K2NiF4-type ZrSr₂O₄ by r2SCAN+rVV10 → total magnetic moment per atom 0.00 μB/atom
intermetallic YCo₃Ni₂ in P6/mmm, (202̄1) surface plane by r2SCAN meta-GGA → electron work function 3.92 eV
manganese nickel arsenide MnNi₆As in Fm3̄m by r2SCAN meta-GGA → total magnetic moment per atom 0.87 μB/atom
lithium calcium hydride LiCaH in P4/nmm by r2SCAN meta-GGA → modulus of rigidity 13 GPa, Young's modulus E 31 GPa
Co2Al in P-3m1, (11-20) surface by r2SCAN meta-GGA → electron work function 4.90 eV
Cu6CrO8 in P-1 by HSE06 hybrid DFT → calculated lowest direct bandgap 1.37 eV
Ba3Zr2S7 in I4/mmm by diffusion Monte Carlo on cohesion (with LDA's fixed nodes, against r2SCAN) → DMC correction to the cohesive energy -0.04 eV per atom
intermetallic Fe₃Ir in P6̄m2, (202̄1) surface plane by r2SCAN meta-GGA → E_surf 2.05 J/m²
alpha-germanium monotelluride in R3m by r2SCAN meta-GGA → bulk elastic modulus 32 GPa; vs lab value: bulk modulus = 38.7 GPa (rhombohedral, ceramic, 300 K, derived from ultrasonic sound velocities)
lithium vanadium oxide Li₂V₆O₁₃ in C2/m, double counting: fixed, bands: r2scan, kelvin: 600 by r2SCAN+DMFT at 600 K with a fixed double counting → minimum of the magnetic-ion character at the VBM and at the CBM (DMFT, 0 if gapless or if the gap is set by a wide band) 0.00 %
intermetallic Cr₂Ga in I4/mmm, (001) surface plane by r2SCAN meta-GGA → E_surf 1.72 J/m²
TiNi₄GeO₈ in R3m, (112̄0) surface plane by r2SCAN meta-GGA → E_vac − E_VBM 5.55 eV
Ti2V2C3 in R-3m by DFT (PBEsol) → total magnetic moment per atom 0.00 μB/atom
naquite (iron monosilicide), (221) surface plane by r2SCAN meta-GGA → E_surf 2.26 J/m²
GdGaO₃ (gadolinium orthogallate) in Pnma, (121) surface plane by r2SCAN meta-GGA → E_surf 1.37 J/m²
SrPdSb in Pnma by r2SCAN meta-GGA → volumetric mass density 6.99 g/cc, decomposition energy (negative if stable) 28 meV per atom, density of states at the Fermi level 0.54 per eV per atom
thorium aluminum silicide Th₂Al₃Si in Pmm2, (010) surface plane by r2SCAN meta-GGA → E_surf 1.22 J/m²
Ti2Ge3 in Cmce, (111) surface by r2SCAN meta-GGA → E_surf 1.30 J/m²
intermetallic Mn₂CoSn in Imm2 by r2SCAN meta-GGA → volume per atom 15.1 Å³/atom
intermetallic Cs₂SnBi₂ in Ibam by r2SCAN+rVV10 → calculated lowest direct bandgap 0.86 eV
alpha-quartz SiO2 in P3221 by r2SCAN meta-GGA → volume per atom 12.7 Å³/atom; vs lab value: volume = 12.56 Å³/atom (diffraction)
Cu₃SbTe₄ in I4̄2m by r2SCAN+rVV10 → volumetric mass density 6.23 g/cc, decomposition energy (negative if stable) 28 meV per atom, E_coh 3.21 eV per atom, density of states at the Fermi level 0.25 per eV per atom
La2SnTe in C2/c by r2SCAN meta-GGA → formation energy -1.43 eV per atom
intermetallic Pd₃Cu₅ in Cmmm, (001) surface plane by r2SCAN meta-GGA → E_surf 1.71 J/m²
iron cobalt germanide Fe₅Co₆Ge in Immm by the RPA on a reaction (on r2SCAN's orbitals) → energy released on reaction with solid S (RPA) 0.76 eV per S atom
intermetallic NiRu₃Ga₄ in Pmmm by r2SCAN meta-GGA → modulus of rigidity 100 GPa, Young's modulus E 259 GPa
Al₂SiS in I4̄2d by AFQMC on cohesion (with the RPA's size correction) → AFQMC cohesive energy 4.20 eV per atom, proportion of the cohesion energy arising from correlation effects 36 %
InBi (indium bismuthide) in P4/nmm by r2SCAN meta-GGA → bulk elastic modulus 30 GPa
Al₄CdSb₄S in R3m, (0001) surface plane by r2SCAN+rVV10 (remark: may be polar) → E_surf 0.90 J/m²
zirconium titanium oxide Zr₃TiO₈ in I4̄2m by r2SCAN meta-GGA → formation energy -3.62 eV per atom
Th2RuSi3 in Imm2, (105) surface by r2SCAN meta-GGA → E_surf 1.36 J/m²
V₃Mg₂CuCaKO₁₂ in C2/c by r2SCAN+U (remark: the magnetic order is undecided) → total magnetic moment per atom 0.00 μB/atom